Computed values

crystal  space group  case  functional  result  measured
C49 hafnium disilicide  Cmcm, #63  -  DFT-r2SCAN  formation enthalpy -0.56 eV per atom  -
VNbB4  P6/mmm, #191  -  DFT-r2SCAN  total magnetic moment per atom 0.00 μB/atom  -
strontium metatantalate  C2/c, #15  treated as non-magnetic  DFT-PBE  cell volume per atom 13.6 Å³ per atom  SrTa2O6 (Pnma): volume 13.12 Å³/atom (diffraction)
Li2PtO6H6  C2, #5  -  r²SCAN+rVV10  density 4.96 g/cm³; formation energy ΔEcp relative to the most competing phases 75 meV/atom; crystal binding energy relative to isolated atoms 3.89 eV per atom  -
FeV2B7  R-3m, #166  -  DFT-r2SCAN  density 5.10 g/cm³; formation energy ΔEcp relative to the most competing phases 26 meV/atom; crystal binding energy relative to isolated atoms 6.23 eV per atom; total DOS at the Fermi energy 0.28 per eV per atom  -
SnNaAs  R3m, #160  -  DFT-HSE06  theoretical Eg (direct) 1.18 eV  SnNaAs (P63mc): smallest direct gap 0.76 eV (powder, diffuse reflectance)
Mn3NiAc4O12  R-3, #148  -  DFT-HSE06  cell volume per atom 12.3 Å³ per atom  -
ZrV2H5  I41/amd  -  DFT-r2SCAN  total magnetic moment per atom 0.05 μB/atom  -
IrYSi  P63/mmc, #194  -  DFT-PBE  density 8.63 g/cm³; formation energy ΔEcp relative to the most competing phases 97 meV/atom; crystal binding energy relative to isolated atoms 6.33 eV per atom; total DOS at the Fermi energy 0.87 per eV per atom  -
Cs3AuF4  Pm-3m  -  DFT-r2SCAN  total magnetic moment per atom 0.00 μB/atom  -
AlK5Se4  P-42m, #111  -  DFT-HSE06  theoretical band gap Eg 2.49 eV  -
bismuth mononitride  P4/nmm, #129  -  r²SCAN+rVV10  theoretical Eg (freestanding monolayer) 0.08 eV  -
PdCs2Br2Cl3  Immm, #71  -  HSEsol  total magnetic moment per atom 0.00 μB/atom  -
Cr3CsAs3  P21/m, #11  treated as non-magnetic  r²SCAN+rVV10  density 5.29 g/cm³; crystal binding energy relative to isolated atoms 3.22 eV per atom; total DOS at the Fermi energy 0.28 per eV per atom  -
vanadium(IV) oxychloride  Imm2, #44  -  DFT-r2SCAN  maximum local magnetic moment 0.69 Bohr magnetons; μ0M 0.00 T; energy change from FM to the most stable non-FM ordering -9 meV per magnetic atom  -
TlSbS2  P-1  -  r²SCAN+rVV10  density 6.05 g/cm³; formation energy ΔEcp relative to the most competing phases 17 meV/atom; crystal binding energy relative to isolated atoms 3.23 eV per atom  TlSbS2 (weissbergite, P-1): density 5.79 g/cm³
Si2(CN2)N2  Aea2  -  DFT-r2SCAN  formation enthalpy -0.77 eV per atom  -
PdFeNaF6  P312, #149  -  r²SCAN+U  total magnetic moment per atom 0.00 μB/atom  -
Mg2TiO4  P4122  -  DFT-HSE06  cell volume per atom 10.7 Å³ per atom  -
InTlCl2  R-3m, #166  -  r²SCAN+rVV10  density 5.08 g/cm³; formation energy ΔEcp relative to the most competing phases 87 meV/atom; crystal binding energy relative to isolated atoms 2.95 eV per atom  -
Li2PdO2  Immm  -  DFT-r2SCAN  bulk elastic modulus 102 GPa  -
beta-pearl ash  -  -  DFT-PBE  cell volume per atom 16.5 Å³ per atom  K2CO3 (P21/c): volume 15.71 Å³/atom (diffraction)
CdCuBS3  Cm, #8  -  HSEsol  cell volume per atom 17.0 Å³ per atom  -
ordered Cs0.5Na0.5Cu3S2  Cmcm, #63  -  DFT-r2SCAN  cell volume per atom 18.0 Å³ per atom  -